Computed values

According to vdW-DF-C09, PbTaCSn in #160 has a calculated energy gap of 0.00 eV.

At the DFT-HSE06 level, CdPbTe2 in #156 (at p = 1 GPa) shows a calculated energy gap of 0.90 eV.

At the GW (G₀W₀@PBE) level, GaIn2P3 in #44 (under +3.38% shear between [010] and [100]) shows a calculated energy gap of 1.49 eV.

According to r2SCAN+rVV10, VTaO5 in #65 (in the unit cell of TaNbO5) has a calculated energy gap of 0.00 eV.

At the LAK level, alpha-Sn in Fd-3m (+1% biaxial strain in the (001) plane, other dimensions held) shows a calculated energy gap of 0.00 eV. When unstrained Sn (Fd-3m) is measured, the band gap is 0 eV (at an unstated temperature).

At the DFT-HSE06 level, WMoS2Se2 in Pm (+2% biaxial strain in the (001) plane, other dimensions held) shows a calculated energy gap of 1.07 eV. Measurements on WMoS2Se2 (alloy, P63/mmc) find an optical gap of 1.74 eV (nanostructure, UV-Vis absorbance).

According to HSE06@PBE, anti-CdCl2-type Cs2O in #166 has a calculated energy gap of 2.29 eV. When Cs2O (R-3m) is measured, the band gap is 2.0 eV (approximate).

According to PBE0@PBE, SnZrSr2O6 in #38 has a calculated energy gap of 4.71 eV.

According to PBE0, ordered Mg0.5Hg0.5Te0.25Se0.75 in #160 has a calculated energy gap of 1.47 eV.

At the PBE0+D3(BJ) level, Nb2O5 in #65 shows a calculated energy gap of 3.61 eV. Experiment gives Nb2O5 (orthorhombic, Pbam) a band gap of 3.5 eV.

At the DFT (LDA) level, Zr3N2O3 in Cmc21 (+2% biaxial strain in the (100) plane) shows a calculated energy gap of 2.75 eV.

At the DFT-r2SCAN level, TiCr2Ta2C5 in #139 (in the unit cell of Ta2W2TiC5) shows a calculated energy gap of 0.00 eV.

At the HSE06@PBE level, LiGe3P3 in #26 shows a calculated energy gap of 1.30 eV.

According to HSE06@PBE, AgSbSe2 in #156 has a calculated energy gap of 0.89 eV. In experiments on AgSbSe2 (Fm-3m), the band gap is 0.58 eV (298 K).

According to DFT-PBEsol, B1 InN ((001) biaxial strain, ε = -0.75%) (remark: doubtful: the gap is so narrow that the bands may be crossed or inverted) has a calculated energy gap of 0.07 eV. When InN (phase not stated) is measured, the band gap is 0.7 eV (298 K, low doping, approximate).

At the DFT-PBE level, YLaO3 in #156 shows a calculated energy gap of 4.02 eV.

According to RPBE, L12 FePt3 (remark: not the ground state) has a calculated energy gap of 0.00 eV.

According to r2SCAN+D3(BJ), GaAlSeS in P3m1 has a calculated energy gap of 1.61 eV.

At the rev-vdW-DF2 level, hexagonal InGaO3 in P63/mmc (-2% biaxial strain in the (0001) plane) shows a calculated energy gap of 1.66 eV. When unstrained InGaO3 (β-Ga2O3 type, C2/m) is measured, the band gap is 3.3 eV (approximate).

According to DFT-PBEsol, a sheet of GeBi2Te4 (+0.5% uniaxial strain in its plane, at right angles to a shortest lattice vector) has a calculated energy gap of 0.24 eV.

At the DFT-r2SCAN level, CrCS in #31 (uniaxial strain ∥ [001]: -1%) shows a calculated energy gap of 0.00 eV.

According to DFT-PBE, ordered Cd0.5Hg0.5S in #115 has a calculated energy gap of 0.34 eV.

At the DFT-PBEsol level, ReMoS2Te2 in P3m1 shows a calculated energy gap of 0.00 eV.

At the DFT-PBEsol level, a 2D form of GeS2 shows a calculated energy gap of 1.42 eV.

At the HSE06@PBE level, ordered In0.75Ga0.25P in #8 (uniaxial strain ∥ [001]: -1%) shows a calculated energy gap of 1.32 eV. In the lab, In0.75Ga0.25P (P63mc) shows a band gap of 1.6 eV (nanostructure, 10 K, photoluminescence assigned to band-to-band emission).

At the DFT-r2SCAN level, NdGeSi in #74 ((001) biaxial strain, ε = -1.5%) shows a calculated energy gap of 0.00 eV.

At the HSE06@PBE level, ordered AlP0.5As0.5 in #156 (+3.6% (0001) biaxial strain, out-of-plane dimension fixed) shows a calculated energy gap of 2.09 eV.

At the DFT-r2SCAN level, ordered W0.5Mo0.5 in #146 shows a calculated energy gap of 0.00 eV.

At the HSE06@PBE level, ordered BaI0.25Cl1.75 in #6 shows a calculated energy gap of 5.19 eV.

At the DFT (LDA) level, monoclinic ZrO2 in P21/c (-1.2% uniaxial strain along [100]) shows a calculated energy gap of 3.48 eV. In the lab, unstrained ZrO2 (P21/c) shows a band gap of 5.5 eV.

At the r2SCAN+D3(BJ) level, B2NP in #38 (at p = 3 GPa) shows a calculated energy gap of 0.93 eV.

At the HSE06@PBE level, AlCsO2 in #227 ((001) biaxial strain, ε = +1%) shows a calculated energy gap of 6.13 eV.